DFT results

HSE06 gives CdZnTe2 in Pmm2 (biaxially strained by +1% in the (001) plane) a computed smallest valence-to-conduction band gap at the same k-point of 1.723 eV, an elastic strain energy of 1.019 meV per atom and a mean biaxial stress (tension positive) of 0.506 GPa. r2SCAN gives Ag4Al in Immm a volumetric mass density of 9.058 g/cm³, an average nearest-neighbour interatomic distance of 2.835 Å, a cell parameter a of 2.912 Å, a lattice parameter b of 3.949 Å, a cell length c of 14.62 Å and a mean distance between the silver site and the 12 closest atoms of 2.883 Å. r2SCAN+SOC predicts that NaCu2VSe4 in P-42m has a V/N of 27.5 Å3/atom. PBEsol gives 15R-silicon carbide (external pressure of 15 GPa) a lowest q = 0 optical phonon frequency ν_opt (minus sign if imaginary) of 161.1 cm⁻¹, an average ε∞ of 7.049, a n_avg (long-wavelength limit, mean over directions) of 2.655 and a birefringence (ne − no) of 0.054. Experiment gives SiC (15-layer polytype, R3m) a size of the birefringence of 0.0474 (doped, at 584 nm, interference fringes in a prism). Experiment gives SiC (15R, R3m) at ambient pressure an electronic permittivity of 6.52 (in the basal plane, 300 K) and a refractive index of 2.6968 (at 589 nm, along c, prism minimum deflection). OFR2 predicts that Cu2NiSiSe4 in Fmm2 has a net magnetization of 0.00 μB/atom. MACE-MPA-0 (machine-learned potential) predicts that Mg2As2S4BrCl in Cm has a V/N of 22.7 Å3/atom. r2SCAN+D3(BJ)-ATM predicts that Cu2Al2Te2SeS in P1 has a directionally averaged hole effective mass (harmonic mean) of 0.393 m₀ and a mixing energy relative to Cu2Al2SeS3 and Cu2Al2Te3Se in the C2 structure of 19.32 meV per atom. r2SCAN predicts that rock-salt NbC in Fm-3m (+3.6% shear strain between [110] and [001]) has a density of states within about 0.2 eV of the Fermi energy of 0.354 states/eV per atom, an average Fermi velocity of 8.306 10⁵ m/s, an elastic strain energy of 8.026 meV per atom and a shear component of the stress tensor of 6.485 GPa. r2SCAN predicts that FrInTe2 in P63/mmc (in the unit cell of FrLuTe2) (remark: without LO-TO splitting) has a highest optical phonon frequency at Γ of 157 cm⁻¹. SevenNet-l3i5 (machine-learned potential) gives Lu2Sc2N2O3 in Cm a bulk modulus B of 122 GPa. HSE06+BSE gives CaHfO3 (calcium hafnate) in R-3 an exciton binding energy (lowest direct state) of 0.848 eV, a photon energy of the first optically allowed exciton resonance of 5.902 eV and a BSE refractive index at 589 nm of 2.017. HSE06 predicts that GaAlP2 in P-4m2 (remark: doubtful: it includes the strain energy of another functional's geometry) has a heat of formation of -0.62 eV/atom. r2SCAN gives MnRe3Ga4Si4 in I4mm (uniaxially strained by +1.5% along [110]) an elastic strain energy of 2.976 meV per atom and an axial stress under uniaxial loading (tensile positive) of 4.753 GPa. HSE06 predicts that Rb2HfCl2I4 in C2/m has a computed energy gap of 3.37 eV. GFN1-xTB (tight binding) gives Al4P3As in P-4m2 (biaxially strained by -1% in the (001) plane) a lowest q = 0 optical phonon frequency ν_opt (minus sign if imaginary) of 73.29 cm⁻¹. SevenNet-l3i5 (machine-learned potential) gives BaCuZnAs2 in I-4m2 (remark: without LO-TO splitting) a highest optical phonon frequency at Γ of 166 cm⁻¹. rVV10+SOC gives LuFClI in R3m a computed energy gap of 2.39 eV. r2SCAN+SOC predicts that Zr4Hf3TiGe4 in I-42m has a heat of formation of -0.71 eV/atom. PET-OMat-S (machine-learned potential) gives Ti3In2 in R-3m an elastic tensor component C44 of 49.48 GPa, a ν (Hill average) of 0.338, a longitudinal wave velocity of the polycrystalline aggregate of 4.669 km/s, a shear sound speed (polycrystalline) of 2.310 km/s and a Debye temperature ΘD from the average sound velocity of 288.7 K. PBEsol predicts that Cs2TlInTe2 in Pm has a heat of formation of -0.60 eV/atom. TM predicts that Sr5CaAs4P2 in Amm2 has a V/N of 28.8 Å3/atom. r2SCAN gives Ga3AlPAs3 in Pmm2 a V/N of 22.1 Å3/atom. r2SCAN predicts that cubic cesium sodium iron chloride has a lowest q = 0 optical phonon frequency ν_opt (minus sign if imaginary) of 53.15 cm⁻¹. TM predicts that MnCu2Sb in Fm-3m has a V/N of 14.6 Å3/atom. r2SCAN predicts that Cs4ZnP2 in R-3m (biaxially strained by -0.8% in the (0001) plane) (remark: without LO-TO splitting) has a highest optical phonon frequency at Γ of 413 cm⁻¹. PBEsol gives AuNi5Sn2 in I4/mmm a bulk modulus B of 181 GPa. r2SCAN gives hexagonal molybdenum phosphide (strained +1.5% in shear between [0001] and [11-20]) a lowest q = 0 optical phonon frequency ν_opt (minus sign if imaginary) of 389.6 cm⁻¹, an electron-phonon coupling parameter of 0.281 and an electron MFP at 300 K of 10.58 nm. PBEsol predicts that Ag8Ge in I4/mmm has a bulk modulus B of 115 GPa. r2SCAN gives RbAlS2 in Ama2 (remark: doubtful) a directionally averaged hole effective mass (harmonic mean) of 2.491 m₀. r2SCAN predicts that YPt4CuGa2 in P4/mmm has a density of states within about 0.2 eV of the Fermi energy of 0.375 states/eV per atom. PET-OMAD-S (machine-learned potential) gives Hf3ZrCN3 in Pm-3m (remark: without LO-TO splitting) a highest optical phonon frequency at Γ of 573 cm⁻¹. PBEsol gives RbMgAuSe2 in P2/c (remark: doubtful: it relaxed to a cell whose proportions differ from the given one's by over 8%) a heat of formation of -0.92 eV/atom.